Computed values

formula	symmetry	system	theory	theoretical band gap [eV]	measured
Ga7AlO12	P-1	-	r²SCAN+rVV10	3.25	-
BiTiNbO₆	P1	-	DFT-HSE06	3.84	-
Y2ScN3	P-3m1	start: r²SCAN	GW (G0W0@r²SCAN)	1.08	-
Tl₂PbS₂	P3̄m1	-	HSE06 with spin-orbit coupling	0.00	-
CaSnTeO6	P312	start: r²SCAN	GW (G0W0@r²SCAN)	5.41	-
Hg3VO2F6	R-3m	-	DFT-HSE06	2.52	-
PbMg₇Ga₁₆Te₁₆Se₁₆	C2	-	HSEsol	2.17	-
ZnInGaO4	R3m	-	DD-RSH-CAM with spin-orbit coupling	4.45	ZnInGaO4 (R-3m): band gap = 3.27 eV (powder, optical gap)
Sc₁₆InGe₁₅O₅₆	R3̄m	-	DFT-HSE06	0.00	-
CuAlGeSe₄	I4̄	-	DFT-HSE06	2.05	CuAlGeSe4 (tetragonal): band gap = 2.25 eV
BaCdCl₄	I4₁/a	-	DFT-HSE06	5.51	-
Ca₁₂Bi₇GaGe₁₂O₄₈	R3̄	-	r²SCANh	3.95	-
CdAlCl₄	P1̄	-	r²SCAN+rVV10	3.33	-
Ca₇PbTi₈Te₈O₄₈	P312	-	r²SCANh	3.04	-
Ba₃SbAs	P2₁/c	-	DFT-HSE06	1.17	-
SrSiTeO₆	P312	-	DD-r²SCANH with spin-orbit coupling	7.23	-